Pt2MoO7 in P21/c; PBEsol; cell volume per atom 10.9 Å3/atom
trigonal lanthanum zinc phosphide La<sub>2</sub>Zn<sub>3</sub>P<sub>4</sub> in P-3m1; r2SCAN+rVV10; cell volume per atom 21.8 Å3/atom
monoclinic triphosphorus pentanitride in P2<sub>1</sub>/c; PBEsol; cell volume per atom 11.4 Å3/atom [observed: P3N5 (Imm2): volume 9.25 Å³/atom (diffraction)]
triclinic thallium titanium oxide Tl<sub>4</sub>TiO<sub>4</sub> in P-1; r2SCAN; cell volume per atom 23.9 Å3/atom
monoclinic Cu<sub>2</sub>NbO<sub>4</sub>F in P2<sub>1</sub>/c; r2SCAN+U+rVV10; cell volume per atom 11.7 Å3/atom
monoclinic tantalum iron silicide Ta<sub>3</sub>Fe<sub>2</sub>Si in C2/m; r2SCAN; cell volume per atom 14.4 Å3/atom
In2MoO3 in P21/c; r2SCAN; cell volume per atom 16.4 Å3/atom
Bi3GaTe6 in P21/c; r2SCAN+rVV10; cell volume per atom 34.6 Å3/atom
Mo3CrC3 in Amm2; r2SCAN; cell volume per atom 11.0 Å3/atom
triclinic Au<sub>3</sub>IrOF<sub>4</sub> in P-1; r2SCAN; cell volume per atom 15.0 Å3/atom
orthorhombic SiOS in I2<sub>1</sub>2<sub>1</sub>2<sub>1</sub>; r2SCAN+rVV10; cell volume per atom 18.0 Å3/atom
monoclinic LiMgGaAlPbBi in Pm; r2SCAN; cell volume per atom 24.2 Å3/atom
tetragonal intermetallic Co<sub>2</sub>PdIn<sub>2</sub> in I4/mmm; r2SCAN; cell volume per atom 16.6 Å3/atom
monoclinic Zn<sub>3</sub>HfPN<sub>5</sub> in P2<sub>1</sub>/c; r2SCAN+rVV10; cell volume per atom 11.2 Å3/atom
monoclinic HfTiSbSe<sub>6</sub> in C2/m; r2SCAN+rVV10; cell volume per atom 25.4 Å3/atom
tetragonal HoMnPS in P4/nmm; r2SCAN+rVV10; cell volume per atom 19.9 Å3/atom
hexagonal vanadium tungsten nitride VWN<sub>3</sub> in P-6m2; r2SCAN; cell volume per atom 10.4 Å3/atom
monoclinic ordered Hg<sub>0.5</sub>Cd<sub>0.5</sub>O in C2/m; r2SCAN+rVV10; cell volume per atom 15.0 Å3/atom [observed: volume 15.04 Å³/atom (diffraction)]
orthorhombic lanthanum iron tin oxide LaFeSnO<sub>5</sub> in P2<sub>1</sub>2<sub>1</sub>2<sub>1</sub>; r2SCAN+U+rVV10; cell volume per atom 13.1 Å3/atom
triclinic bismuth sulfide Bi<sub>2</sub>S<sub>5</sub> in P1; r2SCAN+rVV10; cell volume per atom 26.6 Å3/atom
monoclinic lithium magnesium arsenide Li<sub>2</sub>MgAs<sub>2</sub> in C2/m; r2SCAN+rVV10; cell volume per atom 17.3 Å3/atom
B2 MnNi in Pm-3m; r2SCAN; cell volume per atom 12.4 Å3/atom [observed: volume 13.23 Å³/atom (diffraction)]
Bi3Sb5Te3Se9 in P21/m; r2SCAN+rVV10; cell volume per atom 30.4 Å3/atom
melanothallite (Cu<sub>2</sub>OCl<sub>2</sub>); r2SCAN+U; cell volume per atom 17.6 Å3/atom [observed: volume 17.32 Å³/atom (293 K, diffraction)]